{"compound": "delafossite EuCuO2", "method": "DFT (PBE)", "atomic volume [Å³ per atom]": 16.9, "measured": "volume 16.23 Å³/atom (diffraction)"}